DFT results

Cu2FeSnS4 [I-42m], (100) surface, 10.8 Å film / LDA (remark: not the ground state) / density of states within about 0.2 eV of the Fermi energy: 0.557 states/eV per atom / spin polarization P close to the Fermi level: -10.55 % / largest single-site spin moment (m_max): 2.755 Bohr magnetons
orthorhombic CoTiP [No. 62], (001)-oriented surface, 10.2 Å thick film / r2SCAN+rVV10 / surface energy: 3.1 J m⁻²
avogadrite (potassium borofluoride), (100)-oriented surface, 13.0 Å thick film / rev-vdW-DF2 / CBM depth below vacuum: 1.1 eV
Y3RhPd2In2Sn [Cm], neutral Y vacancy (site 2 of 2), 27-atom cell / HSE06 / density of states within about 0.4 eV of the Fermi energy: 0.524 states/eV per atom
orthorhombic RuW5Ta6 [No. 71], (001)-oriented surface, 6.8 Å thick film / HSE06 / density of states within about 0.2 eV of the Fermi energy: 0.776 states/eV per atom
triclinic Sn2Ge4SeTe5 [No. 1], neutral vacant Te site (site 5 of 5), calculated in a cell of 24 atoms / HSE06 / calculated energy gap between occupied and unoccupied states: 0.077 eV
trigonal ordered PtS0.2Se1.6Te0.2 [No. 156], neutral Se-on-Pt antisite defect (site 1 of 5), vs. pure elements, 45 atoms/cell / rVV10 / energy of formation: 1.5 eV
trigonal PtPdSb2 [No. 164] / PBEsol+DMFT / calculated band-gap energy: 0.0 eV
Au2CuSn3 [P312], neutral Sn interstitial, 36-atom cell, from the pure elements / PBEsol / energy of formation: 0.9 eV
C54 Al2Ru / N12-SX / calculated largest gap near E_F: 0.774 eV / calculated energy gap between occupied and unoccupied states: 0.774 eV; vs lab value: band gap 0.3 eV (polycrystal, 95% dense, Arrhenius fit of resistivity above 500 K)
Ag6Cu [R-3], (11-20) surface, 7.5 Å film / PBEsol (remark: doubtful) / density of states within about 0.2 eV of the Fermi energy: 0.274 states/eV per atom
tetragonal Zn2AgMg [No. 139], Au substituting for Zn, site fraction 1/16 / PET-MAD-S 1.6 (machine-learned potential) / substitution energy E_sub: -0.8 eV
tetragonal ZnSc2 [No. 139], (100)-oriented surface, 8.1 Å thick film / LDA / work function φ: 2.8 eV
tetragonal Ag8Ti [No. 139] / PET-OMat-S (machine-learned potential) / polycrystalline shear modulus in the Voigt-Reuss-Hill approximation: 25.48 GPa / Hill-averaged Young's modulus: 69.84 GPa / elastic stiffness constant C11: 122.5 GPa / elastic stiffness constant C12: 64.35 GPa / elastic stiffness constant C13: 82.58 GPa / elastic stiffness constant C33: 104.8 GPa
tetragonal Rh2KAs2 [No. 139] / r2SCAN / unit-cell parameter a: 3.997 Å / lattice parameter c: 13.44 Å / mass density: 6.106 g/cc / mean NN distance: 2.631 Å / min. internuclear distance: 2.425 Å; vs lab value: a = 3.987, c = 13.267 Å (ThCr2Si2 type, X-ray diffraction)
CaTi2O4 [Cmcm], Cd substituting for Ti, 1 in 12 / r2SCAN / unit-cell parameter a: 3.082 Å / unit cell dimension b: 9.783 Å / lattice parameter c: 10.10 Å / doped-site bond distance d_avg, averaged over the 6 nearest neighbours: 2.232 Å / lattice volume change on a per-atom basis: 1.814 %
monoclinic In2Ni2Ca [No. 12], (010)-oriented surface, 9.9 Å thick film / PBEsol / calculated band-gap energy: 0.0 eV
MgCd2Te3 [Cmc21] / PBEsol / calculated lowest direct band-gap energy E_dir: 1.218 eV
rhombohedral BiCuS2 [No. 166], (10-10)-oriented surface, 10.8 Å thick film / SOGGA (remark: doubtful: it includes the strain energy of another functional's geometry) / surface energy: 0.4 J m⁻²
zinc metagermanate ilmenite, Cu substituting for Zn, site fraction 1/8 / SOGGA (remark: doubtful: it includes the strain energy of another functional's geometry) / substitution energy E_sub: 2.4 eV
hexagonal Sc7P3 [No. 186], neutral interstitial Sc, Sc-rich limit, 40-atom supercell / WC (remark: doubtful: it includes the strain energy of another functional's geometry) / energy of formation: 3.0 eV
monoclinic MoW4Ta [No. 11], neutral vacant W site (next to 3 Mo and 5 W), vs. pure elements, 24 atoms/cell / PBEsol / energy of formation: 4.6 eV
rock salt chromium(III) nitride [No. 225], Al substituting for Cr, site fraction 1/16 / HSE06 (remark: not the ground state) / density of states within about 0.4 eV of the Fermi energy: 0.029 states/eV per atom / spin polarization P close to the Fermi level: 83.86 % / net spin magnetisation per cell: 45 Bohr magnetons / largest single-site spin moment (m_max): 2.683 Bohr magnetons
CsKPdH2 [I4mm], neutral H vacancy (5-fold site), 25-atom cell, from the pure elements / SevenNet-l3i5 (machine-learned potential) (remark: doubtful: it relaxed to a cell whose proportions differ from the given one's by over 8%) / energy of formation: 0.9 eV
tetragonal ZrSe2 (zirconium(IV) selenide) [No. 129], Bi substituting for Se (8-fold site), site fraction 1/16 / N12 / substitution energy E_sub: 1.8 eV
Hf4TiSSe9, neutral Hf vacancy (site 1 of 4) in a sheet, 30-atom cell / rSCAN (remark: doubtful: the moment doesn't fit the electron count, so bands are partly filled on this k-mesh) / net spin magnetisation per cell: 0.667 Bohr magnetons / largest single-site spin moment (m_max): 0.401 Bohr magnetons
orthorhombic Zn2PdCaGe [No. 44], (100)-oriented surface, 8.3 Å thick film / PBEsol (remark: doubtful) / density of states within about 0.2 eV of the Fermi energy: 0.402 states/eV per atom
purple plague (gold dialuminide) [No. 225] / HSE06 (remark: doubtful) / density of states within about 0.4 eV of the Fermi energy: 0.302 states/eV per atom
trigonal CoZr6Si2 [No. 157], neutral O at an interstitial site, calculated in a cell of 27 atoms / PBEsol / density of states within about 0.4 eV of the Fermi energy: 0.901 states/eV per atom
tetragonal Ni4MnY2P3 [No. 115], neutral N at an interstitial site, vs. pure elements, 40 atoms/cell / r2SCAN / energy of formation: 0.6 eV
tetragonal AuNb [No. 123], (110)-oriented surface, 8.0 Å thick film / PET-OMat-S (machine-learned potential) / surface energy: 1.7 J m⁻²
tetragonal InCuAu2 [No. 119], Hg substituting for In, site fraction 1/9 / PET-OMat-S (machine-learned potential) / substitution energy E_sub: 0.7 eV